## CeRu₄Sb₁₂ [Im3̄]
r2SCAN+rVV10 results
effective isotropic shear modulus μ: 60.7 GPa
polycrystalline Young's modulus E: 153 GPa
ν (polycrystalline): 0.263
elastic stiffness coefficient c11: 218 GPa
elastic stiffness coefficient c12: 52.4 GPa
elastic stiffness coefficient c13: 52.4 GPa
measured: C11 155 GPa (filled skutterudite, single crystal, 4.2 K, ultrasonic phase comparison)

## monoclinic Bi₂O₃
PET-MAD (a learned potential that was trained on r2SCAN), at its own relaxed structure and not DFT's results
average volume per atom: 16.7 A^3/atom
measured: volume 16.51 Å³/atom (diffraction)

## scheelite CaWO₄
RPBE results
remark: the highest polar mode's
TO phonon frequency at Γ: 760 1/cm

## BaTi4O9 [Pmmn]
HSE06 results
static dielectric constant κ: 46.8
measured: static permittivity 37 (ceramic)

## baddeleyite (ZrO₂)
rev-vdW-DF2 results
calculated lowest direct bandgap: 3.65 eV
measured: smallest direct gap 5.3 eV (monoclinic, electron energy loss spectroscopy)

## calcite (CaCO₃)
PBEsol results
static dielectric constant κ: 8.8
measured: static permittivity 8.67 (calcite)

## stibnite-type Bi₂S₃
r2SCAN-L results
remark: without LO-TO splitting
highest Γ-point phonon frequency: 299 1/cm

## TiP-type MoC
r2SCAN+D3 results
average volume per atom: 10.3 A^3/atom

## La3CuO2S3 [Pnma]
PBEsol results
average volume per atom: 18.6 A^3/atom
measured: volume 19.20 Å³/atom (diffraction)

## rock-salt RbCl [Fm-3m]
HSE06+D3 results
effective isotropic shear modulus μ: 8.74 GPa
polycrystalline Young's modulus E: 22.6 GPa
ν (polycrystalline): 0.294
elastic stiffness coefficient c11: 46.6 GPa
elastic stiffness coefficient c12: 4.2 GPa
elastic stiffness coefficient c13: 4.2 GPa
measured: shear modulus 7.5 GPa (cubic, 293 K, polycrystalline average calculated from single-crystal elastic data), Young's modulus 19.73 GPa (NaCl structure, polycrystal, 298 K, Voigt-Reuss-Hill average of single-crystal constants, from single-crystal elastic constants), Poisson's ratio 0.29 (cubic, 293 K, polycrystal average from single-crystal data), C11 36.24 GPa (cubic, single crystal, 300 K), C12 6.15 GPa (NaCl structure, single crystal, 298 K, adiabatic, ultrasonic)

## Ba₃Sr₂Ti₅O₁₅ [C2/m]
HSE06+D3 results
E_form: -3.36 eV/atom

## zircon-type LuPO₄
r2SCAN results
lattice constant a: 6.809 Å
cell parameter along the c axis: 5.961 Å
measured: a = 6.792, c = 5.954 Å (diffraction)